PBEsol run on monoclinic Au2CuSn3 (C2/m), uniaxial [010] strain of -2% finished: unit-cell parameter a = 22.50 Å, b-axis lattice constant = 4.177 Å, c-axis length = 5.370 Å, D_calc = 10.71 g/cm^3, mean distance to the closest neighbouring atom = 2.702 Å, distance from copper to the closest atom in its first coordination shell = 2.680 Å
HSE06@PBE run on WMo3S5Se3 (Pm) finished: calculated lowest direct bandgap = 1.723 eV
MS2 run on Ga2GeSiO7 (Cm) finished: calculated lowest direct bandgap = 3.055 eV
PBEsol run on beta-Ti3Au (Pm-3n), (001) biaxial strain, ε = +1.6% (remark: without LO-TO splitting) finished: ω_max(Γ) = 312 cm-1
PBE run on ramsdellite MnO2, (001) biaxial strain, ε = -1.5% finished: atomic volume = 10.1 Å³ per atom [experimental value: unstrained MnO2 (Pnma): volume = 9.96 Å³/atom (diffraction)]
PBE+D3(BJ) run on VPtSSe3 (P3m1) finished: atomic volume = 19.4 Å³ per atom
LDA run on orthorhombic Ge2NF (Aem2) finished: calculated energy gap = 0.42 eV
revPBE run on orthorhombic Fe2CoNiB2 (Fmm2) finished: density of states within about 0.2 eV of the Fermi energy = 0.907 states/eV per atom, electron spin polarization in an energy window around EF = -31.25 %, largest on-site spin moment = 1.807 μB
PBEsol run on Sr2CuTeO6 (I4/m) finished: net magnetization = 0.10 μB per atom
r2SCAN run on orthorhombic NbW2MoSi8 (Cmmm), (100) biaxial strain, ε = +3% finished: maximum first-shell bond length around silicon = 2.739 Å, lattice strain Δd/d0 of the (100) planes = -0.913 %
LDA (VWN) run on face-centered cubic Mo finished: density of states within about 0.2 eV of the Fermi energy = 1.218 states/eV per atom, mean Fermi speed = 5.636 10⁵ m/s
PBEsol run on hexagonal ordered Hf0.5Ti0.5O2 (P63), using the GeTiO4 cell parameters finished: mean distance to the closest neighbouring atom = 1.803 Å, ⟨dNN⟩ (Hf site, 4-fold coordination) = 1.924 Å
PBE0 run on HgTe (F-43m), +2.4% uniaxial strain along [001] finished: calculated energy gap = 0.00 eV [experimental value: unstrained HgTe (F-43m): band gap = 0.0 eV (300 K)]
PBE+D3(BJ) run on trigonal In2SSe2 (P3m1), under an applied pressure of 6 GPa finished: atomic volume = 21.8 Å³ per atom
PET-OMat-S+D3(BJ) (machine-learned potential) run on beta-Li3N (P63/mmc) finished: atomic volume = 7.9 Å³ per atom [experimental value: Li3N (P6/mmm): volume = 11.36 Å³/atom (diffraction)]
r2SCAN run on cubic Cr4GeS8 (F-43m) (remark: doubtful: the run may have ended in a false, metastable or unconverged electronic or spin state) finished: mh* (harmonic average over directions) = 4.900 m_e
PBE run on cubic ordered Ba0.5Sr0.5HfO3 (Fm-3m) finished: E − E(P4/mmm order, 33% unlike pairs) = 3.065 meV atom⁻¹
PBE0 run on SrPbTi2O6 (I4mm) finished: calculated energy gap = 4.03 eV [experimental value: Pb0.5Sr0.5TiO3 (alloy): optical gap = 3.55 eV (film)]
PET-MAD-S 1.6 (machine-learned potential) run on γ-Si3N4 (Fd-3m) finished: total-energy difference E − E_P31c = 159.4 meV atom⁻¹
LAK run on hexagonal TiCd2 (P63/mmc), using the TiZn2 cell parameters finished: net magnetization = 0.43 μB per atom
PBE+D3(BJ) run on Mo2S3Se (P3m1), +0.5% uniaxial strain along [11-20] finished: unit-cell parameter a = 3.180 Å, c-axis length = 12.22 Å, D_calc = 5.676 g/cm^3, mean distance to the closest neighbouring atom = 2.420 Å, distance from molybdenum to the closest atom in its first coordination shell = 2.395 Å, maximum first-shell bond length around molybdenum = 2.521 Å
PBE+D3(BJ) run on HfZrSnTe6 (P3m1) finished: heat of formation = -0.59 eV/atom
PBEsol run on orthorhombic RuBi2 (Pnnm) finished: heat of formation = 0.10 eV/atom
PBEsol run on rhombohedral InAlO3 (R3m), using the GaAlO3 cell parameters finished: B0 = 334 GPa